Simulation summary

At the DFT (PBEsol) level, ordered Ba₀.₅Ca₁.₅SnBi (Fmmm, No. 69) shows a volume of 30.5 Å^3/atom.

According to SCAN+rVV10, MgTl₂SiTe₄ (I4̄2m, No. 121) has a volume of 31.4 Å^3/atom.

At the PET-OMat-S (machine-learned potential) level, ZnCd₅Se₂Te₄ (P3m1, No. 156) shows a volume of 33.0 Å^3/atom.

According to LAK, ordered Si₀.₅Sn₀.₅ (R3̄m, No. 166) (uniaxially strained by -0.5% along [0001]) has a volume of 28.2 Å^3/atom.

According to PET-MAD-S 1.6 (machine-learned potential), CaInLiS3 (C2/m) has a volume of 20.1 Å^3/atom.

According to PET-MAD-S 1.6 (machine-learned potential), the Cu-Sn compound Cu₄Sn (I4/m, No. 87) (biaxial ε∥ = -1.6%, (001) plane) has a volume of 13.4 Å^3/atom.

According to BEEF-vdW, the gallium aluminum phosphide Ga₂AlP₃ (Cmc2₁, No. 36) has a volume of 21.0 Å^3/atom.

At the DFT (r2SCAN) level, the Ta-Al compound TaAl (P4/nmm, No. 129) shows a volume of 17.2 Å^3/atom.

At the DFT-LDA level, Sb3Se2 (R-3m) (-3.6% biaxial strain in the (0001) plane) shows a volume of 25.9 Å^3/atom.

According to GFN1-xTB (tight binding), CuAu-ordered Ga₀.₅Al₀.₅As (pressure: 2 GPa) has a volume of 22.1 Å^3/atom.

At the DFT-LDA level, ordered In₀.₄Ga₀.₂Al₀.₄Sb (I4̄m2, No. 119) shows a volume of 30.3 Å^3/atom.

According to hybrid DFT (HSE06), NiAs-type titanium(II) sulfide has a volume of 14.4 Å^3/atom. When TiS (P63/mmc) is measured, the volume is 15.18 Å³/atom (diffraction).